* La2Hf2O5Se2(101) surface in No. 139, film 12.0 angstroms in thickness: HISS+SOC calculated minimum direct energy gap 2.938 eV
* YTi2Rh2 intermetallic in No. 139, (100)-oriented surface, film 6.3 angstroms in thickness: r²SCAN electron work function 3.83 eV
* TaVPd6 in P4/mmm, Mo substituting for V, 1 in 4: HSEsol density of states within about 0.4 eV of the Fermi energy 0.262 states/eV per atom, total spin magnetic moment of the cell 9.994 Bohr magnetons, highest spin moment of any atom 2.411 Bohr magnetons
* Cs2Lu2Bi2S (cesium lutetium bismuth sulfide) in No. 139, neutral Lu vacancy, simulation box of 35 atoms: MS-B86bl density of states within about 0.4 eV of the Fermi energy 0.300 states/eV per atom
* Mg4SnGeO8 in No. 216: HSE06 calculated E_g 4.52 eV
* magnesium molybdate in No. 15, 2D sheet, 2 layers thick: HSE06+D3 calculated E_g 4.77 eV; vs measured: MgMoO4 (C2/m): optical gap = 4.97 eV (the energy at which the edge's Urbach tails converge, from 100 to 500 K, by optical absorption, on a single crystal)
* ZrNbTe4 (zirconium niobium telluride) in No. 12, neutral Zr antisite on the Nb site, simulation box of 36 atoms: r²SCAN+D3(BJ) density of states within about 0.4 eV of the Fermi energy 0.491 states/eV per atom
* monoclinic indium vanadate in No. 12, Al replacing In (site 1 of 2), 1/4 substitution: PBEsol substitution energy -2.95 eV